Simulation summary

formula, space group, theory, result, lab value
orthorhombic Al1 Cu1 F5, Pmma, DFT (r2SCAN), "maximum atomic magnetic moment μ_max 0.75 Bohr magnetons; μ_0M_s 0.00 T; lowest energy among non-FM spin configurations, referenced to FM -47 meV per magnetic atom", -
trigonal Cu1 La1 P2 Zn1, P3m1, r2SCAN+rVV10, B0 93 GPa, -
FeAl(PO4)2, C2, DFT (r2SCAN), B0 10 GPa, -
monoclinic Ac1 Cl6 Na3, P2_1/c, hybrid DFT (HSE06), formation enthalpy -2.19 eV per atom, -
NaCl-type CaTe, -, DFT-PBE, formation enthalpy -1.66 eV per atom, "formation enthalpy -65 kcal/mol (NaCl type, 298 K)"
rhombohedral Ni3 S6 V2, R-3, DFT (r2SCAN), formation enthalpy -0.81 eV per atom, -
(100) rock salt YTe surface, -, DFT-PBE, specific surface energy 0.25 J m-2, -
orthorhombic Mn2 O4 Sr1, Ama2, r2SCAN+U+rVV10, "maximum atomic magnetic moment μ_max 3.29 Bohr magnetons; μ_0M_s 0.00 T; lowest energy among non-FM spin configurations, referenced to FM -19 meV per magnetic atom", -
Ca4MnS5, R-3m, r2SCAN+rVV10, total magnetic moment per atom 0.00 Bohr magnetons per atom, -
trigonal Al1 H1 Sn1 Sr1, P3m1, AFQMC on cohesion (with the RPA's size correction), AFQMC cohesive energy 3.30 eV per atom; relative correlation contribution to the cohesive energy 38 %, -
triclinic B2 C2 Mg1 O12 V3, P-1, DFT (r2SCAN), total magnetic moment per atom 0.35 Bohr magnetons per atom, -
orthorhombic Ca1 Eu2 S4 Sn1, Cmmm, DFT (r2SCAN), calculated VBM–CBM gap 0.00 eV, -
rhombohedral B1 Ni1 O3, R-3, DFT-PBE, calculated VBM–CBM gap 0.40 eV, -
monoclinic Mn1 Ni1 O5 P1, C2/c, r2SCAN+U, "maximum atomic magnetic moment μ_max 3.41 Bohr magnetons; μ_0M_s 0.27 T; lowest energy among non-FM spin configurations, referenced to FM -9.4 meV per magnetic atom", -
tetragonal Cu3 In3 Se8 Si1, P-4, hybrid DFT (HSE06), calculated minimum direct energy gap 1.43 eV, -
tetragonal Bi1 F1 Ni1 Yb1, P4/nmm, DFT (r2SCAN), volume per atom 18.6 Å³ per atom, -
trigonal B6 S6 V7, P-31m, DFT-PBE, volume per atom 11.8 Å³ per atom, -
orthorhombic B1 F4 K1, Pnma, DFT (r2SCAN), volume per atom 16.6 Å³ per atom, volume 13.90 Å³/atom (diffraction)
orthorhombic Li1 Po1 Tl1, Pnma, r2SCAN+rVV10, total magnetic moment per atom 0.00 Bohr magnetons per atom, -
orthorhombic Be1 C4 Sc2 Ti1, Immm, DFT (r2SCAN), B0 189 GPa, -
monoclinic I3 Mn1 Rb1, Cc, DFT (r2SCAN), calculated minimum direct energy gap 3.28 eV, -
orthorhombic Mn1 Mo1 O6 Te1, P2_12_12, r2SCAN+U+rVV10, "maximum atomic magnetic moment μ_max 4.20 Bohr magnetons; μ_0M_s 0.00 T; lowest energy among non-FM spin configurations, referenced to FM -10 meV per magnetic atom", -
hexagonal Ba1 Sn5, P6/mmm, DFT (r2SCAN), B0 39 GPa, -
triclinic Ag1 S2 Sb1, P-1, r2SCAN+rVV10, calculated VBM–CBM gap 1.22 eV, "Ag1 S2 Sb1 (miargyrite, monoclinic, Cc): band gap 1.72 eV (powder, diffuse reflectance spectroscopy)"
Ca2AsI, R-3m, DD-RSH-CAM with spin-orbit coupling, calculated DD-RSH-CAM Eg(min. direct) − Eg(fundamental) 0.47 eV, -
wolframite InNbO4, -, DFT (r2SCAN), total magnetic moment per atom 0.00 Bohr magnetons per atom, -
monoclinic Br4 Cl2 O1 Tc2, C2/m, r2SCAN+rVV10, volume per atom 24.1 Å³ per atom, -
Ba3Cu2S2F4, Cmmm, hybrid DFT (HSE06), calculated VBM–CBM gap 2.38 eV, -
B1 MnO, -, r2SCAN+U, density 5.38 g/cm3, "density 5.37 g/cm³ (cubic, 298 K)"
rhombohedral Al1 B2 O6 Rh1, R-3, hybrid DFT (HSE06), calculated VBM–CBM gap 4.13 eV, -
cubic Ba2 O6 Ta1 Tl1, Fm-3m, DFT-PBE, volume per atom 15.4 Å³ per atom, -
Mn3CN, I4mm, DFT (r2SCAN), FM stabilisation energy with both spin configurations on a common structure -186.3 meV per magnetic atom; Δ(E_AFM − EFM) per +1% volumetric strain -4.36 meV per magnetic atom; excess volume ΔV/V of the FM configuration over the antiparallel configuration -2.69 %; ratio of local moment magnitudes in the ferromagnetic state to those in the antiferromagnetic state 0.96, -